{"formula": "K3Pd4Au11", "sg": "P6/mmm", "case": "at: L", "xc": "r2SCAN, harmonic", "lowest optical phonon at Γ (negative if imaginary) by r2SCAN [cm⁻¹]": 41, "highest phonon at Γ without the LO shift by r2SCAN [cm⁻¹]": 206, "lowest phonon among the waves that double the cell (negative if imaginary) by r2SCAN [cm⁻¹]": 15, "most imaginary phonon (negative, or 0 if there is none) by r2SCAN [cm⁻¹]": 0, "top of the phonon spectrum by r2SCAN [cm⁻¹]": 207, "mean phonon frequency by r2SCAN [cm⁻¹]": 103}
{"formula": "RbAg5Se3", "sg": "P4/nbm", "case": "element: Rb", "xc": "r2SCAN+rVV10, harmonic", "lowest optical phonon at Γ (negative if imaginary) by r2SCAN [cm⁻¹]": 31, "highest phonon at Γ without the LO shift by r2SCAN [cm⁻¹]": 175, "lowest phonon among the waves that double the cell (negative if imaginary) by r2SCAN [cm⁻¹]": -10, "most imaginary phonon (negative, or 0 if there is none) by r2SCAN [cm⁻¹]": -10, "top of the phonon spectrum by r2SCAN [cm⁻¹]": 179}
{"formula": "L12 HfAl3", "sg": "Pm-3m", "xc": "r2SCAN, harmonic", "lowest optical phonon at Γ (negative if imaginary) by r2SCAN [cm⁻¹]": 207, "highest phonon at Γ without the LO shift by r2SCAN [cm⁻¹]": 327, "lowest phonon among the waves that double the cell (negative if imaginary) by r2SCAN [cm⁻¹]": 106, "most imaginary phonon (negative, or 0 if there is none) by r2SCAN [cm⁻¹]": 0, "top of the phonon spectrum by r2SCAN [cm⁻¹]": 345, "mean phonon frequency by r2SCAN [cm⁻¹]": 228}
{"formula": "ZnGa2GeN4", "sg": "Pmn21", "case": "element: Ge", "xc": "r2SCAN+rVV10, harmonic", "lowest optical phonon at Γ (negative if imaginary) by r2SCAN [cm⁻¹]": 133, "highest phonon at Γ without the LO shift by r2SCAN [cm⁻¹]": 758, "lowest phonon among the waves that double the cell (negative if imaginary) by r2SCAN [cm⁻¹]": 99, "most imaginary phonon (negative, or 0 if there is none) by r2SCAN [cm⁻¹]": 0, "top of the phonon spectrum by r2SCAN [cm⁻¹]": 798, "mean phonon frequency by r2SCAN [cm⁻¹]": 422}
{"formula": "CsCdP", "sg": "P63/mmc", "xc": "r2SCAN, harmonic", "lowest optical phonon at Γ (negative if imaginary) by r2SCAN [cm⁻¹]": 42, "highest phonon at Γ without the LO shift by r2SCAN [cm⁻¹]": 262, "lowest phonon among the waves that double the cell (negative if imaginary) by r2SCAN [cm⁻¹]": 24, "most imaginary phonon (negative, or 0 if there is none) by r2SCAN [cm⁻¹]": 0, "highest phonon by r2SCAN [cm⁻¹]": 317, "mean phonon frequency by r2SCAN [cm⁻¹]": 121}
{"formula": "TaNiGe", "sg": "Pnma", "case": "element: Ge", "xc": "r2SCAN, harmonic", "lowest optical phonon at Γ (negative if imaginary) by r2SCAN [cm⁻¹]": 69, "highest phonon at Γ without the LO shift by r2SCAN [cm⁻¹]": 305, "lowest phonon among the waves that double the cell (negative if imaginary) by r2SCAN [cm⁻¹]": 53, "most imaginary phonon (negative, or 0 if there is none) by r2SCAN [cm⁻¹]": 0, "top of the phonon spectrum by r2SCAN [cm⁻¹]": 308, "mean phonon frequency by r2SCAN [cm⁻¹]": 183}
{"formula": "AgScS2", "sg": "Fd-3m", "xc": "r2SCAN, harmonic", "lowest optical phonon at Γ (negative if imaginary) by r2SCAN [cm⁻¹]": 21, "highest phonon at Γ without the LO shift by r2SCAN [cm⁻¹]": 307, "lowest phonon among the waves that double the cell (negative if imaginary) by r2SCAN [cm⁻¹]": 24, "most imaginary phonon (negative, or 0 if there is none) by r2SCAN [cm⁻¹]": 0, "top of the phonon spectrum by r2SCAN [cm⁻¹]": 351, "mean phonon frequency by r2SCAN [cm⁻¹]": 167}
{"formula": "AgI", "sg": "Fm-3m", "case": "element: Ag", "observed": "AgI (P63mc): highest zone-centre phonon = 112 cm⁻¹ (nanostructure, Raman scattering)", "xc": "r2SCAN, harmonic", "lowest optical phonon at Γ (negative if imaginary) by r2SCAN [cm⁻¹]": 58, "highest phonon at Γ without the LO shift by r2SCAN [cm⁻¹]": 58, "lowest phonon among the waves that double the cell (negative if imaginary) by r2SCAN [cm⁻¹]": 22, "most imaginary phonon (negative, or 0 if there is none) by r2SCAN [cm⁻¹]": 0, "top of the phonon spectrum by r2SCAN [cm⁻¹]": 104, "mean phonon frequency by r2SCAN [cm⁻¹]": 61}
{"formula": "LiCuSe", "sg": "P4/nmm", "case": "element: Cu", "xc": "r2SCAN, harmonic", "lowest optical phonon at Γ (negative if imaginary) by r2SCAN [cm⁻¹]": 69, "highest phonon at Γ without the LO shift by r2SCAN [cm⁻¹]": 299, "lowest phonon among the waves that double the cell (negative if imaginary) by r2SCAN [cm⁻¹]": 36, "most imaginary phonon (negative, or 0 if there is none) by r2SCAN [cm⁻¹]": 0, "top of the phonon spectrum by r2SCAN [cm⁻¹]": 359, "mean phonon frequency by r2SCAN [cm⁻¹]": 160}
{"formula": "tungstenite (WS2)", "sg": "P63/mmc", "observed": "highest zone-centre phonon = 438.3 cm⁻¹ (powder, 300 K, infrared reflectance)", "xc": "r2SCAN+rVV10, harmonic", "lowest optical phonon at Γ (negative if imaginary) by r2SCAN [cm⁻¹]": 25, "highest phonon at Γ without the LO shift by r2SCAN [cm⁻¹]": 442, "lowest phonon among the waves that double the cell (negative if imaginary) by r2SCAN [cm⁻¹]": 18, "most imaginary phonon (negative, or 0 if there is none) by r2SCAN [cm⁻¹]": 0, "top of the phonon spectrum by r2SCAN [cm⁻¹]": 442, "mean phonon frequency by r2SCAN [cm⁻¹]": 285}
{"formula": "TaNiB2", "sg": "Pnma", "case": "element: Ni", "xc": "r2SCAN, harmonic", "lowest optical phonon at Γ (negative if imaginary) by r2SCAN [cm⁻¹]": 112, "highest phonon at Γ without the LO shift by r2SCAN [cm⁻¹]": 758, "lowest phonon among the waves that double the cell (negative if imaginary) by r2SCAN [cm⁻¹]": 72, "most imaginary phonon (negative, or 0 if there is none) by r2SCAN [cm⁻¹]": 0, "top of the phonon spectrum by r2SCAN [cm⁻¹]": 776, "mean phonon frequency by r2SCAN [cm⁻¹]": 400}
{"formula": "KLiHfTe3", "sg": "Cmcm", "xc": "r2SCAN, harmonic", "lowest optical phonon at Γ (negative if imaginary) by r2SCAN [cm⁻¹]": 29, "highest phonon at Γ without the LO shift by r2SCAN [cm⁻¹]": 388, "lowest phonon among the waves that double the cell (negative if imaginary) by r2SCAN [cm⁻¹]": 16, "most imaginary phonon (negative, or 0 if there is none) by r2SCAN [cm⁻¹]": 0, "top of the phonon spectrum by r2SCAN [cm⁻¹]": 390, "mean phonon frequency by r2SCAN [cm⁻¹]": 138}
{"formula": "HfTe", "sg": "P-6m2", "case": "element: Te", "xc": "r2SCAN+rVV10, harmonic", "lowest optical phonon at Γ (negative if imaginary) by r2SCAN [cm⁻¹]": 181, "highest phonon at Γ without the LO shift by r2SCAN [cm⁻¹]": 181, "lowest phonon among the waves that double the cell (negative if imaginary) by r2SCAN [cm⁻¹]": 68, "most imaginary phonon (negative, or 0 if there is none) by r2SCAN [cm⁻¹]": 0, "top of the phonon spectrum by r2SCAN [cm⁻¹]": 198, "mean phonon frequency by r2SCAN [cm⁻¹]": 135}
{"formula": "Mo2N", "sg": "P63/mmc", "xc": "r2SCAN, harmonic", "lowest optical phonon at Γ (negative if imaginary) by r2SCAN [cm⁻¹]": 9, "highest phonon at Γ without the LO shift by r2SCAN [cm⁻¹]": 564, "lowest phonon among the waves that double the cell (negative if imaginary) by r2SCAN [cm⁻¹]": 39, "most imaginary phonon (negative, or 0 if there is none) by r2SCAN [cm⁻¹]": 0, "top of the phonon spectrum by r2SCAN [cm⁻¹]": 590, "mean phonon frequency by r2SCAN [cm⁻¹]": 304}
{"formula": "LaCu3Al2", "sg": "Cmmm", "xc": "r2SCAN, harmonic", "lowest optical phonon at Γ (negative if imaginary) by r2SCAN [cm⁻¹]": 111, "highest phonon at Γ without the LO shift by r2SCAN [cm⁻¹]": 375, "lowest phonon among the waves that double the cell (negative if imaginary) by r2SCAN [cm⁻¹]": 68, "most imaginary phonon (negative, or 0 if there is none) by r2SCAN [cm⁻¹]": 0, "top of the phonon spectrum by r2SCAN [cm⁻¹]": 387, "mean phonon frequency by r2SCAN [cm⁻¹]": 171}
{"formula": "cubic perovskite CaNiH3", "xc": "r2SCAN, harmonic", "lowest optical phonon at Γ (negative if imaginary) by r2SCAN [cm⁻¹]": 197, "highest phonon at Γ without the LO shift by r2SCAN [cm⁻¹]": 1179, "lowest phonon among the waves that double the cell (negative if imaginary) by r2SCAN [cm⁻¹]": 136, "most imaginary phonon (negative, or 0 if there is none) by r2SCAN [cm⁻¹]": 0, "top of the phonon spectrum by r2SCAN [cm⁻¹]": 1271, "mean phonon frequency by r2SCAN [cm⁻¹]": 649}